DFT results

We ran PET-OMat-S (machine-learned potential) on HfTaN2 (P-6m2, No. 187) and found that its average volume per atom is 11 Å³/atom.

We ran MACE-MPA-0 (machine-learned potential) on Ti3MoAl2N2 (P3m1, No. 156) and found that its stiffness matrix element C44 is 120.9 GPa, its Hill-averaged Poisson ratio is 0.242, its longitudinal sound velocity v_l (polycrystalline) is 8.008 km/s, its transverse sound velocity v_t of the polycrystalline aggregate is 4.673 km/s and its θ_D from elastic constants is 654.4 K.

We ran DFT-LDA on TiNi2Pt (Fm-3m) and found that its electronic DOS in a window of about ±0.2 eV centered on the Fermi energy is 0.705 states/eV per atom and its average v_F is 2.709 10⁵ m/s.

When rock-salt ScN (Fm-3m, No. 225) is calculated with GGA-PBE, the Hill-averaged Poisson ratio is 0.191, the longitudinal sound velocity v_l (polycrystalline) is 9.769 km/s, the transverse sound velocity v_t of the polycrystalline aggregate is 6.037 km/s and the θ_D from elastic constants is 877.5 K. Experimentally, it has a Debye temperature of 721 K.

When body-centered cubic Na is calculated with DFT-LDA, the electronic DOS in a window of about ±0.2 eV centered on the Fermi energy is 0.439 states/eV per atom, the average v_F is 10.81 10⁵ m/s, the Hill shear modulus is 3.10 GPa, the E_VRH is 8.36 GPa, the stiffness matrix element C11 is 10.16 GPa and the stiffness matrix element C12 is 8.61 GPa. Measurements on it find a shear modulus of 2.53 GPa, a Young's modulus of 6.8 GPa (bcc, 298 K), a C11 of 7.39 GPa (cubic, single crystal, 299 K) and a C12 of 6.2 GPa (bcc, 298 K).

When AgCuPt (F-43m) is calculated with PET-OMat-S (machine-learned potential) (remark: without LO-TO splitting), the highest optical phonon frequency at Γ is 214 cm-1.

We ran HSE06@PBE on YAlN2 (P3m1, No. 156) (+3% biaxial strain in the (0001) plane) and found that its calculated electronic band gap is 2.8 eV.

We ran r²SCAN on SiSn (R-3m, No. 166) and found that its average volume per atom is 27 Å³/atom.

When zinc-blende GaAs (F-43m) (+2.25% shear strain between [110] and [001]) is calculated with GGA-PBEsol, the strain-induced change in total energy is 1.917 meV/atom and the shear stress τ is 1.196 GPa.

We ran GGA-PBE on AuCuSn2 (P-3m1, No. 164) and found that its average volume per atom is 21 Å³/atom.

When Cr3Si-type Mo3Os is calculated with GGA-PBEsol, the lattice parameter a is 4.942 Å, the ρ is 13.15 g/cm³ and the mean nearest-neighbour distance is 2.544 Å. In the lab, Mo3Os (Pm-3n) shows a = 4.973 Å (A15) and a density of 13.1 g/cm³ (approximate).

We ran DFT-LDA on YIn2Cu3O6 (C2/m, No. 12) (remark: doubtful: it includes the strain energy of another functional's geometry) and found that its E_form is -1.7 eV/atom.

When LiSbTe2 (R-3m, No. 166) is calculated with GGA-PBEsol, the average volume per atom is 27 Å³/atom.

We ran GGA-PBEsol on NaTaN2 (R-3m, No. 166) (-2.4% biaxial strain in the (11-20) plane) and found that its calculated electronic band gap is 1.1 eV.

We ran revPBE on Ca4TeS3 (Pm-3m) (remark: doubtful: it includes the strain energy of another functional's geometry) and found that its excess enthalpy over a mechanical mixture of Fm-3m CaS and Fm-3m CaTe is 91.79 meV/atom.

When wurtzite AlN (P63mc, No. 186) (+1.5% uniaxial strain along [1-100]) is calculated with r2SCAN+D3(BJ), the directionally averaged hole effective mass (harmonic mean) is 0.691 m₀.

When YScAlN3 (P3m1) is calculated with PET-OMat-S+D3(BJ) (machine-learned potential), the Hill shear modulus is 119.9 GPa, the E_VRH is 299.5 GPa, the stiffness matrix element C11 is 365.2 GPa, the stiffness matrix element C12 is 134.2 GPa, the stiffness matrix element C13 is 94.75 GPa and the stiffness matrix element C33 is 415.8 GPa.

We ran PBE+D3(BJ) on CdCl2 (R-3m, No. 166) (at 3 GPa) and found that its average volume per atom is 23 Å³/atom. As measured, CdCl2 (R-3m) at ambient pressure has a volume of 24.94 Å³/atom (diffraction).

When rock-salt SrO (Fm-3m) is calculated with DFT-LDA, the calculated electronic band gap is 3.2 eV. Measurements on it find a band gap of 5.8 eV.

When MoRu3 (P-6m2, No. 187) is calculated with GGA-PBEsol, the lattice parameter a is 2.715 Å, the c-axis length is 8.654 Å, the ρ is 11.99 g/cm³ and the mean nearest-neighbour distance is 2.652 Å.

When CsRb3Pd2C4 (Cm, No. 8) is calculated with PET-OMAD-S (machine-learned potential), the transverse sound velocity v_t of the polycrystalline aggregate is 1.800 km/s and the θ_D from elastic constants is 201.6 K.

When K3Sb (P63/mmc) is calculated with GGA-PBEsol, the average volume per atom is 42 Å³/atom. As measured, it has a volume of 42.02 Å³/atom (diffraction).

When NaLi2As (Fm-3m, No. 225) is calculated with GGA-PBEsol, the directionally averaged hole effective mass (harmonic mean) is 0.272 m₀, the Hill shear modulus is 26.95 GPa, the E_VRH is 64.67 GPa, the stiffness matrix element C11 is 64.03 GPa and the stiffness matrix element C12 is 21.84 GPa.

We ran PET-OMAD-S (machine-learned potential) on Nowotny–Juza LiZnP (at 6 GPa) (remark: without LO-TO splitting) and found that its highest optical phonon frequency at Γ is 419 cm-1. Measurements on LiZnP (F-43m) at ambient pressure find a highest zone-centre phonon of 363 cm⁻¹ (Raman scattering).

When rock-salt TiN (Fm-3m) (+2% uniaxial strain along [111]) is calculated with RPBE, the basal-plane ρλ is 6.059 10⁻¹⁶ Ω m², the ρλ along the c-axis is 6.450 10⁻¹⁶ Ω m², the strain-induced change in total energy is 4.618 meV/atom and the tension-positive uniaxial stress is 7.919 GPa.

We ran GGA-PBE on HfSiC2 (P3m1, No. 156) and found that its E_form is -0.1 eV/atom.

We ran r²SCAN on WTiC2 (P-4m2, No. 115) (on the lattice of WSiC2) and found that its basal-plane ρλ is 8.567 10⁻¹⁶ Ω m² and its ρλ along the c-axis is 18.27 10⁻¹⁶ Ω m².

When wurtzite ZnS (P63mc) (+1% uniaxial strain along [0001]) is calculated with PBEsol on HSE06 bands with spin–orbit coupling, the μ_n (directional avg., T = 300 K) is 451.9 cm2/V·s, the longitudinal electron mobility (parallel to stress, 300 K) is 478.3 cm2/V·s, the mean electron mobility transverse to the applied stress at 300 K is 438.8 cm2/V·s, the μ_p at 300 K (isotropic average) is 41.29 cm2/V·s, the μ_h along the stress axis at 300 K is 29.74 cm2/V·s and the average μ_h normal to the stress axis at 300 K is 47.07 cm2/V·s. When ZnS (phase not stated) is measured, the electron mobility is 140 cm²/(V s) (300 K, undoped). When unstrained ZnS (β, zincblende, F-43m) is measured, the hole mobility is 10 cm²/(V s).

We ran PET-MAD-S 1.6 (machine-learned potential) on anatase (TiO2) (+4.5% biaxial strain in the (110) plane) and found that its mean κ_lat (T = 300 K) is 5.643 W m-1 K-1, its κ_L perpendicular to c at 300 K is 6.856 W m-1 K-1, its κ_ph ∥ c at 300 K is 3.215 W m-1 K-1 and its average κ_L at 300 K (isotopically pure) is 5.652 W m-1 K-1. When TiO2 (I41/amd) is measured, the thermal conductivity is 13.9 W/(m K) (film, 345 nm, in the basal plane, 295 K, beam-offset time-domain thermoreflectance) and the thermal conductivity is 4.3 W/(m K) (film, 345 nm, along c, 295 K, time-domain thermoreflectance). When TiO2 (anatase, I41/amd) is measured, the thermal conductivity is 5.7 W/(m K) (300 nm polycrystalline sputtered film, through-thickness, electrical conductivity below 3 S/m, pulsed light heating thermoreflectance).

We ran GGA-PBEsol on TiMoC (R3m) (remark: without LO-TO splitting) and found that its highest optical phonon frequency at Γ is 693 cm-1.

When HgZn2S3 (I-4m2, No. 119) is calculated with GGA-PBEsol (remark: doubtful), the average high-frequency dielectric constant is 7.572, the mean κ_lat (T = 300 K) is 3.180 W m-1 K-1, the κ_L perpendicular to c at 300 K is 4.024 W m-1 K-1, the average κ_L at 300 K (isotopically pure) is 3.272 W m-1 K-1 and the directionally averaged long-wavelength refractive index is 2.752.

When IrPtAg2 (P4/mmm, No. 123) is calculated with GGA-PBEsol, the stiffness matrix element C12 is 146.1 GPa, the stiffness matrix element C13 is 167.9 GPa, the stiffness matrix element C33 is 229.6 GPa, the stiffness matrix element C44 is 56.92 GPa, the highest spin moment of any atom is 0.262 μB and the direction-averaged Drude plasma frequency is 6.498 eV.